First-principles data

According to PBE0, rutile tin dioxide has a computed band gap of 3.4 eV. When SnO2 (P42/mnm) is measured, the band gap is 3.54 eV.
According to DFT (r2SCAN), Fe3P4Pt3Sc in Amm2 (spins alternating (001) planes) has a density of states within about 0.4 eV of the Fermi level of 0.410 states/eV per atom and a largest spin moment on one atom of 1.402 μB.
According to DFT-PBEsol, GeIr2Si in Pmn2_1 has a density of 13.66 g/cm³, a mean distance to the nearest neighbour of 2.448 Å, a lattice constant a of 3.400 Å, a lattice constant b of 5.562 Å, a lattice constant c of 6.239 Å and a mean distance from the Ir site to its 10 nearest neighbours of 2.677 Å.
According to DFT-PBE, MnSe in Pmc21 (-3% uniaxial strain along [100]) has a computed band gap of 1.2 eV. Experiment gives unstrained MnSe (NaCl type, Fm-3m) a band gap of 2.5 eV.
According to PET-OMAD-S (machine-learned potential), CdSb2Sn in R3m has a volume of 34 Å³ per atom.
According to rev-vdW-DF2, TaWSe4 in P-6m2 has a density of 8.826 g/cm³, a mean distance to the nearest neighbour of 2.575 Å, a lattice constant a of 3.376 Å, a lattice constant c of 12.97 Å and a mean distance from the Se site to its 3 nearest neighbours of 2.575 Å. Experiment gives W0.50Ta0.50Se2 (alloy, CdCl2 type, R-3m) a density of 8.999 g/cm³ (powder, X-ray density).
At the DFT-PBEsol level, an atomically thin sheet of SSe3Zr2 (-3% biaxial strain in its plane) shows a work function of 5.3 eV.
According to PET-MAD-S 1.6 (machine-learned potential), Cu2ZnSnSe4 (CZTSe) in I-42m (+0.8% biaxial strain in the (001) plane) has a volume of 23 Å³ per atom. In the lab, unstrained Cu2ZnSnSe4 (I-42m) shows a volume of 22.93 Å³/atom (diffraction).